| Crystal | Space group | Case | Method | Remark | Result | lab value |
|---|---|---|---|---|---|---|
| Ba3Sn8Bi | P3m1 | - | MACE-MPA-0 (machine-learned potential) | - | formation energy -0.41 eV per atom | - |
| FO3SeY | P21/c, monoclinic | S-on-Se substitution (SSe), 1 in 4 | mBEEF | doubtful: it includes the strain energy of another functional's geometry | substitution energy -1.14 eV | - |
| ordered Mg0.875Zn0.125 | P-6m2, hexagonal | neutral Zn-on-Mg antisite (ZnMg) (site 1 of 3), 48-atom cell | rVV10 | doubtful | density of states within about 0.4 eV of the Fermi level 0.341 states/eV per atom | - |
| W2CoNi | C2/m | - | DFT-HSE06 | doubtful: it includes the strain energy of another functional's geometry | formation energy 0.64 eV per atom | - |
| Al2AsIn2P3 | Fmm2, orthorhombic | neutral Al-on-In antisite (AlIn), 32-atom cell | DD-RSH-CAM | - | calculated widest gap near the Fermi level 2.106 eV; calculated gap between filled and empty levels 2.106 eV | - |
| Al4AsGa4P7 | P1, triclinic | neutral vacant Ga site (VGa) (site 3 of 4), 32-atom cell | DFT-r2SCAN | - | calculated widest gap near the Fermi level 1.544 eV; calculated gap between filled and empty levels 0.000 eV | - |
| LaTiGe3 | P63/mmc | - | DFT-r2SCAN | - | lattice constant a 6.298 Å; lattice constant c 5.946 Å | a = 6.3, c = 5.915 Å (powder X-ray diffraction) |
| MoSiV2 | P42/mmc, tetragonal | - | PET-OMat-S (machine-learned potential) | - | formation energy -0.44 eV per atom | - |
| Ga3AlB3N7 | R3m | O substituting for N (site 7 of 7), 3.57% O | B1WC | - | calculated widest gap near the Fermi level 2.746 eV; calculated gap between filled and empty levels 0.000 eV | - |
| B2 AlPd | Pm-3m, cubic | Na-on-Pd substitution (NaPd), 1 in 16 | MS-PBEl | doubtful: it includes the strain energy of another functional's geometry | substitution energy 3.18 eV | - |
| Mn3Ni2 | P4/mmm | (101) surface, 10.8 Å film | DFT-PBEsol | doubtful | surface energy 2.49 J/m² | - |
| Co5Te6(10-11) | R-3, rhombohedral | 16.2 Å film | DFT-PBEsol | - | work function 4.58 eV | - |